According to GGA-PBEsol, BiTaO₄ in No. 88 has a cell volume per atom of 13.2 Å³/atom. In the lab, BiTaO4 (Pnna) shows a volume of 13.72 Å³/atom (diffraction). At the GGA-PBE level, Sc₂InN₃ in No. 139 shows a cell volume per atom of 12.1 Å³/atom. According to DFT-LDA, SrTiO3 in Amm2 (+3% uniaxial strain along [001]) has a cell volume per atom of 11.7 Å³/atom. Experimentally, unstrained SrTiO3 (Pm-3m) has a volume of 11.91 Å³/atom (diffraction). At the GGA-PBE level, Al6Te7 in P21/m shows a cell volume per atom of 27.1 Å³/atom. According to GGA-PBEsol, CoNiSi₄ in No. 12 (uniaxial [100] strain of -2.4%) has a cell volume per atom of 12.5 Å³/atom. At the GGA-PBEsol level, ordered Ga₀.₅Al₀.₅P in No. 160 ((0001) biaxial strain, ε = +3%) shows a cell volume per atom of 21.2 Å³/atom. At the PET-OMat-S (machine-learned potential) level, V₂Nb₃Ta₂C₇ in No. 160 (uniaxial [0001] strain of -3%) shows a cell volume per atom of 10.6 Å³/atom. At the GGA-PBE level, Sr₂TaSnO₆ in No. 123 (at a pressure of 2.5 GPa) (remark: doubtful: the k-mesh, or the interpolation on it, may be too coarse) shows a cell volume per atom of 13.9 Å³/atom. At the GGA-PBE level, GdInN₂ in No. 166 ((0001) biaxial strain, ε = +1%) shows a cell volume per atom of 14.4 Å³/atom. At the AM05 level, δ′-NbN in P63/mmc shows a cell volume per atom of 10.4 Å³/atom. Experimentally, it has a volume of 10.55 Å³/atom (diffraction). At the PBE+U level, Rb₂InCrF₆ in No. 225 shows a cell volume per atom of 18.9 Å³/atom. At the GGA-PBEsol level, CoNiSn in No. 156 shows a cell volume per atom of 13.3 Å³/atom. In experiments on CoNiSn (P63/mmc), the volume is 12.76 Å³/atom (diffraction). At the rVV10 level, GaAlAsSb in P3m1 shows a cell volume per atom of 27.5 Å³/atom. According to GGA-PBEsol, Cd₂Hg₂ZnTe₅ in No. 160 ((0001) biaxial strain, ε = -0.75%) has a cell volume per atom of 33.6 Å³/atom. At the PET-OMAD-S (machine-learned potential) level, Sr₂ZrTiO₆ in No. 124 ((001) biaxial strain, ε = +1%) shows a cell volume per atom of 12.9 Å³/atom. At the GGA-PBEsol level, IrNiCu₄Ga₄ in No. 99 (uniaxial [001] strain of -2.25%) shows a cell volume per atom of 12.8 Å³/atom.